DFT results

C1 S1 Sc1 Y1 in #187 by r²SCAN -> cell volume per atom 17.3 A^3/atom
indium antimonide-I by r²SCAN -> cell volume per atom 35.2 A^3/atom [observed: volume 33.98 Å³/atom (diffraction)]
La1 P1 Rh1 in #109, -2.4% uniaxial strain along [110] by HSE06 -> cell volume per atom 20.1 A^3/atom
Tl3BiSe3 in R3m by r²SCAN -> cell volume per atom 32.1 A^3/atom
delafossite copper indium oxide, +1% uniaxial strain along [0001] by PBEsol -> cell volume per atom 13.6 A^3/atom [observed: unstrained CuInO2 (R-3m): volume 13.60 Å³/atom (diffraction)]
Ga1 In1 Ti1 Zn1 in #47 by PBEsol -> cell volume per atom 16.4 A^3/atom
F6 Sr1 W1 in #149 by PET-OMat-S (machine-learned potential) -> cell volume per atom 18.2 A^3/atom
BaSrTe2 in R-3m by r²SCAN -> cell volume per atom 40.8 A^3/atom
BaPb3SbSe2Br in Immm by HSE06 -> cell volume per atom 33.8 A^3/atom
Ba1 Ca2 O6 Se1 in #148, -2% biaxial strain in the (0001) plane by r²SCAN -> cell volume per atom 13.8 A^3/atom
PdSeO4 in C2/c, +3.6% uniaxial strain along [100] by SevenNet-l3i5 (machine-learned potential) -> cell volume per atom 16.9 A^3/atom
NbRu2Mo3 in Amm2 by HISS -> cell volume per atom 15.1 A^3/atom
ordered GeS0.4Se0.6 in #139 by PET-MAD-S 1.6 (machine-learned potential) -> cell volume per atom 21.5 A^3/atom
Al3 Mo4 Pt1 in #35 by PET-OMat-S (machine-learned potential) -> cell volume per atom 15.4 A^3/atom
Ag2 Se1 Sn1 Te2 in #36 by HSE06 -> cell volume per atom 31.9 A^3/atom
At3 La1 in #63 by rev-vdW-DF2 -> cell volume per atom 43.4 A^3/atom